Task: estimate the rev-vdW-DF2 result for Ni2OSBr2 (Pmm2, orthorhombic).
Answer: lattice constant a 3.300 Å, lattice constant b 4.270 Å, lattice constant c 7.874 Å, density 4.867 g/cm³ and mean distance to the nearest neighbour 2.213 Å

Q: What does MS2 give for NiCoRuSi6 (Imm2, orthorhombic) (at 4 GPa)?
A: The density of states within about 0.2 eV of the Fermi level is 0.308 states/eV per atom.

In experiments on unstrained NaI (Fm-3m), the volume is 33.90 Å³/atom (diffraction).
Q: What does PBE+D3 give for rocksalt sodium iodide (-1.5% uniaxial strain along [111])?
A: The volume is 32.7 Å³/atom.

Experiment gives LaInO3 (Pnma) a = 5.938, b = 8.214, c = 5.723 Å (295 K, X-ray diffraction, on the paper's own axes).
Q: What does DFT (PBE) give for orthorhombic lanthanum indate (+0.75% uniaxial strain along [010])?
A: The lattice constant a is 5.996 Å, the lattice constant b is 8.409 Å, the lattice constant c is 5.757 Å, the density is 6.903 g/cm³, the mean distance to the nearest neighbour is 2.233 Å and the shortest distance from O to its first shell of neighbours is 2.185 Å.

Q: What does DFT (PBE) give for WVN2 (R-3m, rhombohedral) (at 10 GPa) (remark: doubtful)?
A: The density of states within about 0.2 eV of the Fermi level is 0.747 states/eV per atom and the mean Fermi velocity is 3.749 10⁵ m/s.

Q: What does DFT-LDA give for Ti4ZnSnN2 (P-6m2) (+0.5% biaxial strain in the (0001) plane)?
A: The strain normal to the (0001) plane is -0.403 %.

Q: What does DFT (PBE) give for CuAu-ordered Ga2AsP (P-4m2) (+2% biaxial strain in the (001) plane)?
A: The volume is 22.7 Å³/atom.

Q: What does HSE06@PBE give for AlGaIn2O6 (R3, rhombohedral) (+2.25% uniaxial strain along [0001])?
A: The calculated band gap is 3.33 eV.

Task: estimate the PBE+D3(BJ) result for GaAuBr4 (Cmmm, orthorhombic).
Answer: volume 27.9 Å³/atom

Q: What does DFT (PBE) give for VWO4 (Cmmm, orthorhombic) (spins alternating (010) planes)?
A: The net moment is 0.00 μB/atom.

Q: What does PET-MAD-S 1.6 (machine-learned potential) give for CdTl2GeTe4 (I-42m, tetragonal)?
A: The energy of formation is -0.37 eV/atom.

When CrSb2 (Pnnm) is measured, the ordered moment is 1.94 μB (marcasite/loellingite type, for Cr, 4 K, neutron diffraction).
Task: estimate the DFT (PBEsol) result for CrSb2 (Pnnm).
Answer: density of states within about 0.2 eV of the Fermi level 0.564 states/eV per atom, spin polarisation near the Fermi level -88.24 % and largest spin moment on one atom 1.985 μB

Q: What does DFT-LDA give for Hf2MgO5 (Cmcm, orthorhombic) (-1.6% uniaxial strain along [010])?
A: The calculated smallest direct gap is 4.968 eV.

Q: What does r2SCAN+rVV10 give for Ca3AsPO8 (R3m, rhombohedral)?
A: The calculated smallest direct gap is 5.112 eV.

Q: What does PET-OMat-S (machine-learned potential) give for GaInN2 (Cm, monoclinic) (-0.8% uniaxial strain along [100])?
A: The volume is 13.8 Å³/atom.

Q: What does HSE06@PBE give for Al4ZnMgO8 (F-43m, cubic) (+2.4% biaxial strain in the (001) plane)?
A: The calculated smallest direct gap is 5.920 eV.

Task: estimate the SevenNet-0 (machine-learned potential) result for Cd2TiGeO6 (R3) (+1% biaxial strain in the (0001) plane).
Answer: volume 12.2 Å³/atom

Measurements on PtSi (Pnma) find a density of 12.4 g/cm³ (300 K).
Q: What does DFT (PBEsol) give for platinum silicide (P63/mmc, hexagonal)?
A: The density is 11.82 g/cm³, the mean distance to the nearest neighbour is 2.513 Å, the lattice constant a is 3.707 Å, the lattice constant c is 5.269 Å and the mean distance from the Si site to its 6 nearest neighbours is 2.513 Å.

In experiments on unstrained Al2Ti5C3 (R-3m), a = 3.064, c = 48.23 Å (powder, X-ray diffraction).
Q: What does r2SCAN meta-GGA give for Al2Ti5C3 MAX phase (+3% biaxial strain in the (0001) plane)?
A: The lattice constant a is 3.159 Å, the lattice constant c is 47.87 Å, the density is 3.966 g/cm³, the mean distance to the nearest neighbour is 2.287 Å, the shortest distance from Ti to its first shell of neighbours is 2.103 Å and the longest distance from Ti to its first shell of neighbours is 2.231 Å.

Task: estimate the revPBE result for TiWRu2 (P4/mmm) (remark: doubtful: it includes the strain energy of another functional's geometry).
Answer: energy of formation -0.24 eV/atom

Task: estimate the PET-MAD-S 1.6 (machine-learned potential) result for VTa3Se10 (Cm, monoclinic).
Answer: volume 29.5 Å³/atom

Task: estimate the rVV10 result for Ge2Si (C2/m, monoclinic) (at 8 GPa).
Answer: calculated smallest direct gap 1.021 eV

Q: What does DFT (PBEsol) give for NbTaAg2O6 (R3, rhombohedral) (-1% biaxial strain in the (0001) plane)?
A: The strain normal to the (0001) plane is 1.152 %.

Q: What does SevenNet-0 (machine-learned potential) give for Sn7Si (P3m1, trigonal) (+0.75% biaxial strain in the (0001) plane)?
A: The energy relative to the unstrained cell is 0.761 meV/atom and the mean in-plane stress, positive in tension is 0.468 GPa.

Q: What does MACE-MPA-0 (machine-learned potential) give for ReNbS3Se (P3m1, trigonal) (remark: doubtful: it includes the strain energy of another functional's geometry)?
A: The energy of formation is -0.58 eV/atom.

Q: What does DFT (PBEsol) give for ZrCu2P2 (P-3m1, trigonal)?
A: The density of states within about 0.2 eV of the Fermi level is 0.143 states/eV per atom.

When Si0.5Ge0.5 (alloy, amorphous) is measured, the optical gap is 1.45 eV (film, hydrogenated a-Si,Ge:H, about 50 at.% Ge, glow discharge, Tauc plot).
Q: What does r2SCAN meta-GGA give for SiGe (Ama2) (-0.8% uniaxial strain along [100])?
A: The calculated band gap is 0.58 eV.

Q: What does DFT (PBEsol) give for SnTaS4 (Cmmm, orthorhombic) (at 3 GPa)?
A: The density of states within about 0.2 eV of the Fermi level is 0.270 states/eV per atom.

Task: estimate the rSCAN result for InPbO3 (Pm-3m, cubic) (remark: doubtful: it includes the strain energy of another functional's geometry).
Answer: energy of formation -1.09 eV/atom

Q: What does DFT (PBEsol) give for ThCr2Si2-type Ni2BaAs2 (+2.4% uniaxial strain along [110])?
A: The volume is 19.4 Å³/atom.

Task: estimate the DFT (PBE) result for elpasolite Cs2LiYCl6 (Fm-3m).
Answer: static permittivity 14.0

Q: What does r2SCAN0 give for TiPbBa2O6 (Fm-3m, cubic)?
A: The calculated smallest direct gap is 4.090 eV.